Calculated properties

orthorhombic SiP (Cmc21) by vdW-DF3-opt2 → enthalpy of formation -0.15 eV atom⁻¹ [measured: formation enthalpy = -15 kcal/mol, or -0.325 eV/atom]
LaIr2 (Fd-3m) by BEEF-vdW, with its ensemble's spread → enthalpy of formation -0.74 eV atom⁻¹
cubic CsPbCl3 (Pm-3m) by DFT (PBE) → enthalpy of formation -1.56 eV atom⁻¹
Na2CdGe2S6 (Cc) by DFT (PBE) → enthalpy of formation -0.69 eV atom⁻¹
CsCdInTe3 (C2/c) by PBE0 → enthalpy of formation -0.81 eV atom⁻¹
HgCl2 (Pnma) by vdW-DF3-opt2 → enthalpy of formation -0.75 eV atom⁻¹ [measured: formation enthalpy = -224.3 kJ/mol (orthorhombic)]
BaZnOS (Cmcm) by r2SCANh → enthalpy of formation -2.08 eV atom⁻¹
Pt2Al3 (P-3m1) by DFT (PBEsol) → enthalpy of formation -0.99 eV atom⁻¹ [measured: formation enthalpy = -475 kJ/mol (quoted from the de Boer and Pretorius compilations)]
half-Heusler HfNiSn (F-43m) by hybrid DFT (HSE06) → enthalpy of formation -0.72 eV atom⁻¹
antifluorite Na2S (Fm-3m) by r2SCAN0 → enthalpy of formation -1.31 eV atom⁻¹ [measured: formation enthalpy = -366.2 kJ/mol (298 K, evaluated thermochemical data)]
La4FeSb2Se10 (Pbcm) by r2SCAN+D3 (remark: D3 may have made this false) → enthalpy of formation -1.53 eV atom⁻¹
C14 HfAl2 by AM05 → enthalpy of formation -0.46 eV atom⁻¹